{"formula": "I4KRb2Tl", "sg": "P2/m, no. 10", "xc": "DFT (PBEsol)", "calculated band gap [eV]": 3.33}
{"formula": "Rb2LuScS4", "sg": "P2/m", "xc": "mBEEF", "calculated band gap [eV]": 2.57}
{"formula": "MgSiO3", "sg": "R32", "case": "at 8 GPa", "measured": "MgSiO3 (enstatite, Pbca) at ambient pressure: band gap 8.8 eV (300 K, normal-incidence specular reflectance)", "xc": "DFT (PBEsol)", "calculated band gap [eV]": 5.44}
{"formula": "HfIr2B2", "sg": "I4/mmm", "xc": "r2SCAN+rVV10", "calculated band gap [eV]": 0.00}
{"formula": "Al2GaP3", "sg": "Imm2, no. 44", "case": "(001) in-plane biaxial strain of +3%", "xc": "hybrid DFT (HSE06)", "calculated band gap [eV]": 1.94}
{"formula": "HgMgTe4Zn2", "sg": "P-4m2, no. 115", "xc": "DFT (PBEsol)", "calculated band gap [eV]": 0.75}
{"formula": "Mn2AlB2 MAB phase", "sg": "Cmmm", "measured": "band gap 0 eV (metallic, no gap)", "xc": "hybrid DFT (HSE06)", "calculated band gap [eV]": 0.00}
{"formula": "AlGeP", "sg": "R3m", "case": "on the lattice of AlSiP", "xc": "DFT (PBEsol)", "calculated band gap [eV]": 0.45}
{"formula": "AlAsInSb", "sg": "R3m, no. 160", "xc": "hybrid DFT (HSE06)", "calculated band gap [eV]": 0.74}
{"formula": "CuNiSi2Ta", "sg": "I-4m2, no. 119", "xc": "hybrid DFT (HSE06)", "calculated band gap [eV]": 0.00}
{"formula": "Cu4GaIn3O8", "sg": "P-3m1, no. 164", "xc": "hybrid DFT (HSE06)", "calculated band gap [eV]": 1.73}
{"formula": "AgH3Na", "sg": "I4/mmm, no. 139", "xc": "hybrid DFT (HSE06)", "calculated band gap [eV]": 0.00}
{"formula": "InSbSn", "sg": "P63mc, no. 186", "case": "under uniaxial strain of +2.4% in the [0001] direction, other dimensions fixed", "xc": "HSEsol+SOC", "calculated band gap [eV]": 0.00}
{"formula": "Pb6S5Se", "sg": "P-3m1, no. 164", "xc": "DFT (r2SCAN)", "calculated band gap [eV]": 0.68}
{"formula": "GaNi2Zn", "sg": "Fm-3m, no. 225", "xc": "MS2", "calculated band gap [eV]": 0.00}
{"formula": "Ca6S4Se", "sg": "C2/m, no. 12", "xc": "hybrid DFT (HSE06)", "calculated band gap [eV]": 0.92}
{"formula": "HfTi2", "sg": "P6/mmm, no. 191", "xc": "vdW-DF3-opt2", "calculated band gap [eV]": 0.00}
{"formula": "Ga2Ru", "sg": "Fddd, no. 70", "measured": "optical gap 0.85 eV (298 K)", "xc": "hybrid DFT (HSE06)", "calculated band gap [eV]": 0.57}
{"formula": "MgInGaTe2S2", "sg": "P1", "xc": "PBE0", "calculated band gap [eV]": 2.91}
{"formula": "Sr2Si2As3P", "sg": "C2", "xc": "hybrid DFT (HSE06)", "calculated band gap [eV]": 1.59}
{"formula": "AsGe4Li4P3", "sg": "R3m, no. 160", "xc": "DFT (r2SCAN)", "calculated band gap [eV]": 0.43}
{"formula": "AlF6Sb", "sg": "R-3, no. 148", "xc": "SCAN+rVV10", "calculated band gap [eV]": 5.07}
{"formula": "Si", "sg": "C2/m, no. 12", "case": "(001) in-plane biaxial strain of +3%", "measured": "unstrained Si (diamond, Fd-3m): band gap 1.11 eV (298 K)", "xc": "SCC-DFTB (tight binding)", "calculated band gap [eV]": 0.66}
{"formula": "ordered Ba2Sb0.5As0.5", "sg": "P4/mmm, no. 123", "xc": "OFR2", "calculated band gap [eV]": 0.00}
{"formula": "HIrS2", "sg": "R3m, no. 160", "xc": "hybrid DFT (HSE06)", "calculated band gap [eV]": 2.53}
{"formula": "AuBr2ClNa4", "sg": "P2/m, no. 10", "xc": "DD-r2SCANH", "calculated band gap [eV]": 4.10}
{"formula": "O2RbSc", "sg": "I-42d, no. 122", "case": "at a pressure of 3 GPa", "xc": "DD-RSH-CAM", "calculated band gap [eV]": 7.14}
{"formula": "CuRu2Ta", "sg": "I-4m2, no. 119", "xc": "PBEsol+SOC", "calculated band gap [eV]": 0.00}
{"formula": "CdHgZnSe3", "sg": "P3m1", "xc": "TASK", "calculated band gap [eV]": 1.06}
{"formula": "C2N4Nb3V3", "sg": "P3m1, no. 156", "xc": "hybrid DFT (HSE06)", "calculated band gap [eV]": 0.00}
{"formula": "MgMn3SeTe3", "sg": "C2, no. 5", "case": "with the lattice vectors of MgMn3STe3", "xc": "HISS", "remark": "doubtful", "calculated band gap [eV]": 3.03}
{"formula": "CaMgLa2", "sg": "Fm-3m", "xc": "MS-PBEl", "calculated band gap [eV]": 0.00}